Computed values

WTaO$_4$ (space group No. 113), -3% axial strain in the [100] direction by r²SCAN => volume per atom 11 A^3/atom
NbWCSi (space group No. 160), biaxial ε$_∥$ = +3.6%, (0001) plane by GGA-PBEsol => volume per atom 14 A^3/atom
MoW$_2$O$_9$ (space group No. 65), -1.2% axial strain in the [010] direction by PET-OMAD-S (machine-learned potential) => volume per atom 15 A^3/atom
Ge$_3$Si (space group No. 156) by GFN1-xTB (tight binding) => volume per atom 24 A^3/atom
InS (space group P63/mmc) by PBE+D3(BJ) => volume per atom 26 A^3/atom; vs lab value: InS (Pnnm): volume = 23.29 Å³/atom (diffraction)
KInSe2 (space group I-42d) by MACE-MPA-0 (machine-learned potential) => volume per atom 34 A^3/atom; vs lab value: KInSe2 (C2/c): volume = 31.17 Å³/atom (diffraction)
In$_2$TeS (space group No. 166) by r²SCAN => volume per atom 26 A^3/atom
sulvanite-type copper vanadium telluride (space group No. 215) by GGA-PBEsol => volume per atom 24 A^3/atom
zirconium diselenide (space group No. 137) by GGA-PBE => volume per atom 24 A^3/atom
TiGe (space group No. 194) by PET-MAD-S 1.6 (machine-learned potential) => volume per atom 18 A^3/atom
SnHgAgMg (space group No. 216) by PET-OMAD-S (machine-learned potential) => volume per atom 21 A^3/atom
Sn$_2$Ge$_3$Si$_3$ (space group No. 8), +1.6% axial strain in the [001] direction by r2SCAN+rVV10 => volume per atom 25 A^3/atom